Simulation summary

With SevenNet-0 (machine-learned potential), we obtain for LuLaCO in R3m, no. 160 (+3% uniaxial deformation along [0001], cell otherwise fixed) an energy relative to the unstrained cell of 6.627 meV/atom and a uniaxial stress, positive in tension of 3.970 GPa. Calculations on the Fe-Mn-Pt-Ni compound Fe<sub>2</sub>MnPt<sub>3</sub>Ni<sub>2</sub> in Cmmm, no. 65 with DFT-PBEsol yield a volume of 13 Å³/atom. Calculations on NbMo3S4Se4 in P3m1 (+1.5% biaxial strain in the (0001) plane) with GFN1-xTB (tight binding) (remark: doubtful: it relaxed to a cell whose proportions differ from the given one's by over 8%) yield a volume of 19 Å³/atom. Calculations on Ge (germanium) with GFN1-xTB (tight binding) yield a Vickers hardness (empirical estimate) of 5.108 GPa, a longitudinal speed of sound in a polycrystal of 4.813 km/s, a transverse speed of sound in a polycrystal of 2.615 km/s and an elastic Debye temperature of 299.6 K. When Ge (Fd-3m) is measured, the Knoop hardness is 800 kgf/mm² (diamond, 298 K), the longitudinal speed of sound is 5.5 km/s (single crystal), the transverse speed of sound is 3.2 km/s (cubic) and the Debye temperature is 378 K (diamond cubic, calorimetric, from low-temperature heat capacity). Calculations on TiO2(B) in C2/m with DFT-PBEsol yield an energy relative to the Pnma structure of -53.25 meV/atom. With PBE+U, we obtain for the calcium iron rhenium oxide CaFeReO<sub>6</sub> in Pc, no. 7 a volume of 12 Å³/atom. With PBE0, we obtain for Al<sub>2</sub>PAs in P-4m2, no. 115 a computed smallest direct gap of 2.940 eV. With DFT-PBEsol, we obtain for SiGe in Pmma, no. 51 ((010) plane strained biaxially by +3%) a volume of 22 Å³/atom. With HSE03, we obtain for La3Au3As4 in I-43d a computed smallest direct gap of 1.059 eV. Calculations on a freestanding sheet of ScSbS<sub>3</sub> with DFT-PBEsol (remark: doubtful) yield an ionization energy of 5.5 eV. With DFT-PBE, we obtain for Ni in Fm-3m (spins ferromagnetic) a volume of 11 Å³/atom. Measurements on Ni (Fm-3m) find a volume of 10.94 Å³/atom (293 K, diffraction). With PBE+D3(BJ), we obtain for GeSiO<sub>4</sub> in P2<sub>1</sub>, no. 4 (ε_[100] = +3%, uniaxial) a hole mass (harmonic mean over directions) of 2.507 m_e, an energy relative to the unstrained cell of 2.142 meV/atom and a uniaxial stress, positive in tension of 1.743 GPa. With PET-MAD-S 1.6 (machine-learned potential), we obtain for Zn<sub>2</sub>ScTe<sub>3</sub>F in P-6m2, no. 187 a shear modulus (Hill average) of 16.02 GPa, a Young's modulus (Hill average) of 44.60 GPa, an elastic constant C11 of 100.0 GPa, an elastic constant C12 of 65.44 GPa, an elastic constant C13 of 42.25 GPa and an elastic constant C33 of 116.7 GPa. Calculations on WMoSe2Te2 in P3m1 (-1.5% biaxial strain in the (0001) plane) with optB88-vdW yield a hole mass (harmonic mean over directions) of 1.192 m_e, an energy relative to the unstrained cell of 6.316 meV/atom and a mean in-plane stress, positive in tension of -2.716 GPa. With DFT-r2SCAN, we obtain for NiAs-type niobium(II) sulfide ((0001) plane strained biaxially by +3%) (remark: without LO-TO splitting) a top optical phonon of 363 cm-1. Calculations on 19H-SiC in P3m1 with MACE-MPA-0 (machine-learned potential) yield a volume of 11 Å³/atom. When it is measured, the volume is 10.34 Å³/atom (diffraction). Calculations on the yttrium lutetium oxide YLuO<sub>3</sub> in P-3m1, no. 164 with DFT-PBEsol yield a mean electron mass of 0.82 m_e. With MS2, we obtain for the cadmium zinc sulfide CdZn<sub>5</sub>S<sub>6</sub> in P3m1, no. 156 (remark: doubtful: it includes the strain energy of another functional's geometry) an energy of formation of -0.8 eV/atom. Calculations on LaOH in Fddd, no. 70 (under 12 GPa) with DFT-PBE yield a hole mass (harmonic mean over directions) of 1.145 m_e. With DFT-PBEsol, we obtain for Ni<sub>3</sub>CoGe<sub>2</sub>Si<sub>2</sub> in P4mm, no. 99 (ε_[001] = +1.6%, uniaxial) a density of states within about 0.2 eV of the Fermi level of 0.218 states/eV per atom, an energy relative to the unstrained cell of 2.622 meV/atom and a uniaxial stress, positive in tension of 4.338 GPa. With PBE+D3(BJ), we obtain for Sn2ZrS5Se in P3m1 an energy of formation of -0.9 eV/atom. Calculations on the Ag-Cu-Sn compound Ag<sub>2</sub>CuSn in P3m1, no. 156 (under 2.5 GPa) with vdW-DF-C09 yield a density of states within about 0.2 eV of the Fermi level of 0.292 states/eV per atom. With PBE+U, we obtain for PbNi3Mn4O12 in R-3 a computed gap between filled and empty bands at the mesh's k-points, which can be wider than the band gap (0 if under 0.1 eV) of 0.00 eV. With DFT-PBE, we obtain for SnO<sub>2</sub> (tin(IV) oxide) in P4<sub>2</sub>/nmc, no. 137 a volume of 12 Å³/atom. In the lab, SnO2 (P42/mnm) shows a volume of 11.97 Å³/atom (diffraction). Calculations on spinel CdLu<sub>2</sub>S<sub>4</sub> with PET-OMat-S+D3(BJ) (machine-learned potential) yield a shear modulus (Hill average) of 23.86 GPa, a Young's modulus (Hill average) of 64.47 GPa, an elastic constant C11 of 90.59 GPa, an elastic constant C12 of 63.02 GPa, an elastic constant C44 of 34.44 GPa and a Poisson's ratio (Hill average) of 0.351. With DFT-PBE, we obtain for the bismuth indium nitride BiInN<sub>2</sub> in R-3m, no. 166 a bulk modulus of 137 GPa. Calculations on Al (aluminium) with DFT-PBEsol yield an elastic constant C44 of 38.79 GPa. In experiments on Al (Fm-3m), the C44 is 28.34 GPa (single crystal, 300 K). With GFN1-xTB (tight binding), we obtain for TiSi<sub>5</sub>N<sub>8</sub> in I-4, no. 82 (remark: doubtful) a hole mass (harmonic mean over directions) of 2.779 m_e. With DFT-PBE, we obtain for K2TaNbO6 in P4/mmm (+4.5% shear strain between [110] and [001]) a computed smallest direct gap of 1.897 eV. With DFT-PBE, we obtain for Cd<sub>2</sub>SeTe in Amm2, no. 38 a density of states within about 0.2 eV of the Fermi level of 0.171 states/eV per atom and a mean Fermi velocity of 3.818 10⁵ m/s. Calculations on ZrTiN2 in C2/m (-1.5% uniaxial strain along [001]) with vdW-DF-cx yield a density of states within about 0.4 eV of the Fermi level of 0.385 states/eV per atom. Calculations on Na2KBiF6 in Fm-3m with DFT-PBEsol yield an energy of formation of -2.4 eV/atom.